Simulation summary

Q: What does PBE0 give for Ge$_2$O$_{12}$TiZr$_3$ in C2?
A: The magnetic moment is 0.00 μB/atom.

Q: What does HSE06 hybrid DFT give for Al$_2$F$_8$Mg in C222?
A: The computed least direct gap is 9.34 eV.

Task: estimate the r2SCAN meta-GGA result for MgCdSnSe4 in Pnma.
Answer: volume 26.4 Å³/atom

Q: What does r2SCAN meta-GGA give for AsClCuSc in P$\bar{3}$m1?
A: The volume is 20.4 Å³/atom.

In experiments on O2Zr (phase not stated), the cohesive energy is 7.7 eV per atom (heat of atomization, solid oxide). In experiments on O2Zr (α, P21/c), the density is 5.68 g/cm³.
Task: estimate the r2SCAN meta-GGA result for O$_2$Zr in Pbcn.
Answer: density 5.48 g/cm³, energy above competing phases 41 meV/atom and cohesive energy 7.49 eV/atom

Q: What does DFT (PBEsol) give for SrTl$_2$ in P6$_3$/mmc?
A: The phonon-limited resistivity at 300 K along the best direction is 38.35 μΩ cm, the ratio of the highest to the lowest resistivity by direction is 1.30, the phonon-limited resistivity at 77 K by Ziman's formula is 9.56 μΩ cm, the rise of the phonon-limited resistivity with temperature at 300 K is 0.339 % per K, the Drude lifetime of the electrons at 300 K is 13.9 fs and the plasma energy in PBEsol is 2.91 eV.

Task: estimate the DD-r2SCANH with spin-orbit coupling result for H$_2$RbS$_2$Tl in Pm.
Answer: computed band gap 2.75 eV

Task: estimate the r2SCAN meta-GGA result for ScGa2 in Imma.
Answer: density 5.77 g/cm³, energy above competing phases -17 meV/atom, cohesive energy 3.86 eV/atom and states at Fermi level 0.51 per eV per atom

Q: What does r2SCAN meta-GGA give for inverse perovskite InLu$_3$N?
A: The formation energy is -1.14 eV/atom.

Task: estimate the DFT (PBEsol) result for antiperovskite BInSc$_3$.
Answer: logarithmic mean energy of the phonons that couple 20.9 meV, London penetration depth without defects 98 nm, coherence length without defects 33 nm, spread of the superconducting gap over the Fermi surface 49 % and product of λ and the phonons' mean square energy 637 meV²

Measurements on ClO2PbSb (Cmcm) find a density of 7.02 g/cm³ (nadorite, single crystal, measured specific gravity).
Task: estimate the r2SCAN meta-GGA result for ClO$_2$PbSb in Cmcm.
Answer: density 6.93 g/cm³, energy above competing phases -53 meV/atom and cohesive energy 3.92 eV/atom

As measured, O2SrZn (Pnma) has a band gap of 3.95 eV (nanostructure, optical absorption edge).
Task: estimate the HSE06 hybrid DFT result for O$_2$SrZn in P4/mmm.
Answer: computed least direct gap 1.03 eV, density 5.55 g/cm³ and energy above competing phases 176 meV/atom

Task: estimate the the Bethe-Salpeter equation (on r2SCAN's bands) result for Na$_2$NbO$_6$Ta in R$\bar{3}$ (gap: G0W0).
Answer: binding energy of the lowest singlet exciton by the Bethe-Salpeter equation 1.459 eV, height of the first bright exciton above the lowest singlet 141 meV, separation of the lowest singlet from the first that isn't dark 38 meV, total oscillator strength of the first bright exciton 0.27 per nm³, best-polarised oscillator strength of the first bright exciton 0.4 per nm³ and height of the lowest singlet exciton above the lowest triplet 247.8 meV

Q: What does r2SCAN+rVV10, from the optical spectrum give for BSe$_2$Ta$_2$ in R$\bar{3}$m?
A: The plasma energy of the free electrons is 3.95 eV.

Q: What does DFT (PBEsol) give for BF$_4$Li in I4$_1$/amd?
A: The computed band gap is 8.86 eV.

Task: estimate the r2SCAN meta-GGA result for Tm6UO12 in R-3.
Answer: lattice thermal conductivity in its best direction at 300 K by the Boltzmann equation in r2SCAN 6.24 W/(m K), free path beyond which half of the heat is carried at 300 K by the Boltzmann equation in r2SCAN 69.9 nm, mean lattice thermal conductivity with one isotope of each element at 300 K by the Boltzmann equation in r2SCAN 5.16 W/(m K) and share of the heat-carrying phonons' scattering that is by four-phonon collisions at 300 K by the Boltzmann equation in r2SCAN 14 %

Q: What does the Bethe-Salpeter equation (on r2SCAN's bands) give for Cl$_4$CsGa in I4$_1$/a (gap: G0W0)?
A: The binding energy of the lowest singlet exciton by the Bethe-Salpeter equation is 1.869 eV, the height of the first bright exciton above the lowest singlet is 396 meV, the separation of the lowest singlet from the first that isn't dark is 21 meV, the total oscillator strength of the first bright exciton is 1.71 per nm³, the best-polarised oscillator strength of the first bright exciton is 2.6 per nm³ and the height of the lowest singlet exciton above the lowest triplet is 360.2 meV.

Q: What does r2SCAN+rVV10 give for Br$_4$LiNaZn in I$\bar{4}$?
A: The density is 3.64 g/cm³ and the energy above competing phases is 37 meV/atom.

Q: What does r2SCAN+rVV10 give for 1T-CCl$_2$Sc$_2$ in P$\bar{3}$m1?
A: The volume is 18.0 Å³/atom.

In the lab, ZrSiO4 (I41/amd) shows a density of 4.68 g/cm³ (zircon (high)).
Q: What does r2SCAN meta-GGA give for ZrSiO4 in I41/amd?
A: The density is 4.65 g/cm³ and the energy above competing phases is -39 meV/atom.

Task: estimate the r2SCAN meta-GGA result for Au$_2$ORb$_4$ in I4/mmm.
Answer: mean linear thermal expansion at 300 K in the full quasi-harmonic approximation by r2SCAN 40.4 10⁻⁶/K and adiabatic warming under pressure at 300 K by r2SCAN 26.5 K/GPa

Q: What does r2SCAN+rVV10 give for CdI$_2$Li$_2$Te in Imm2?
A: The volume is 33.3 Å³/atom.

Task: estimate the r2SCAN meta-GGA result for Na$_4$Cr$_2$O$_8$·3H$_2$O in Fdd2.
Answer: formation energy -1.67 eV/atom

Q: What does HSE06 hybrid DFT give for LiN$_3$Si$_2$ in Cmc2$_1$?
A: The volume is 9.7 Å³/atom.